tetragonal Na3S4Ta (No. 121), (100) surface plane, 9.2 Å thin film by HISS -> calculated minimum vertical band gap 3.013 eV
Cu2ZnI4 (I-42m) by sX-LDA -> calculated minimum vertical band gap 3.147 eV; vs observed: Cu2ZnI4 (I-42m): band gap = 3.1 eV (film, optical absorption)
orthorhombic KSe3Tl (No. 36), (110) surface plane, 6.0 Å thin film by TASK -> calculated minimum vertical band gap 2.353 eV
FrAuI2Cl (I4/mmm), (100) surface, 12.2 Å film by HISS -> calculated minimum vertical band gap 1.891 eV
monoclinic Al2GaN3 (No. 12) by hybrid DFT (HSE06) -> calculated minimum vertical band gap 4.953 eV; vs observed: Al2GaN3 (alloy, P63mc): band gap = 4.87 eV (film, optical transmittance and reflectance)
monoclinic PtSe4Sn (No. 12) by hybrid DFT (HSE06) -> calculated minimum vertical band gap 1.549 eV
perovskite SrIrO3 (Pnma), (001) surface, 11.0 Å film by HSEsol+SOC -> calculated minimum vertical band gap 0.445 eV
orthorhombic ClScSe (No. 59), 2D sheet, layer count 2 by DFT (r2SCAN) -> calculated minimum vertical band gap 1.842 eV
monoclinic GeS3Si (No. 14), 2D sheet, 1 ML by r2SCAN+rVV10 -> calculated minimum vertical band gap 2.804 eV
tetragonal As4BeMgSn2 (No. 82), (100) surface plane, 11.6 Å thin film by hybrid DFT (HSE06) -> calculated minimum vertical band gap 1.247 eV
SrGe2As2 (R-3m), sheet, 3 layers by MGGAC -> calculated minimum vertical band gap 0.415 eV
tetragonal C2SiTi (No. 115), (100) surface plane, 14.3 Å thin film by hybrid DFT (HSE06) -> calculated minimum vertical band gap 1.383 eV
monoclinic AlInSe2 (No. 15) by hybrid DFT (HSE06) -> calculated minimum vertical band gap 1.512 eV
monoclinic PbSSeSn (No. 8), (010) surface plane, 6.3 Å thin film by DFT (r2SCAN) -> calculated minimum vertical band gap 0.946 eV
cubic AgCl6Fr2Sc (No. 225), (110) surface plane, 7.3 Å thin film by hybrid DFT (HSE06) -> calculated minimum vertical band gap 4.840 eV
rhombohedral Br2Sr2Te (No. 166), 2D sheet, layer count 3 by optB88-vdW -> calculated minimum vertical band gap 3.086 eV